When ScRu2 (P63/mmc) is calculated with r2SCAN, the average DOS within approximately ±0.4 eV of the Fermi level is 0.965 states/eV per atom. We ran PBE+D3(BJ) on TaNbMo2S8 (No. 44) (-1% (010) biaxial strain) (remark: doubtful) and found that its average DOS within approximately ±0.4 eV of the Fermi level is 0.342 states/eV per atom. We ran PBE on V4AlC3 (No. 194) (constrained to the V4InC3 lattice) and found that its average DOS within approximately ±0.4 eV of the Fermi level is 0.464 states/eV per atom. When Mo3ReS8 (No. 187) (-2.4% (0001) biaxial strain) is calculated with PBE+D3(BJ), the average DOS within approximately ±0.4 eV of the Fermi level is 0.219 states/eV per atom, the strain-induced change in total energy is 13.91 meV per atom and the mean biaxial stress (tension positive) is -5.783 GPa. When HfVO4 (No. 31) is calculated with LDA (remark: doubtful), the average DOS within approximately ±0.4 eV of the Fermi level is 0.436 states/eV per atom, the max. atomic spin moment ms is 0.882 Bohr magnetons and the ΔE relative to I-4m2 is -0.03 meV per atom. When GeFe2O4 (Fd-3m) is measured, the ordered moment is 4.05 μB (for Fe, the largest amplitude of a modulated moment, at 1.8 K, by neutron diffraction, on a powder). When GeFe2O4 (Fd-3m) (spins ferromagnetic) is calculated with PBE, the average DOS within approximately ±0.4 eV of the Fermi level is 0.457 states/eV per atom, the spin polarization near the Fermi level is -99.10 % and the max. atomic spin moment ms is 3.525 Bohr magnetons. When ZrPtSi (No. 93) (uniaxial strain ε = +0.5% along [100]) is calculated with PBE, the average DOS within approximately ±0.4 eV of the Fermi level is 0.662 states/eV per atom. When Ta5Ge3 (I4/mcm) (+1% uniaxial strain along [110], other dimensions held) is calculated with PBE, the average DOS within approximately ±0.4 eV of the Fermi level is 0.391 states/eV per atom, the strain-induced change in total energy is 1.798 meV per atom and the uniaxial stress σ (positive in tension) is 3.334 GPa.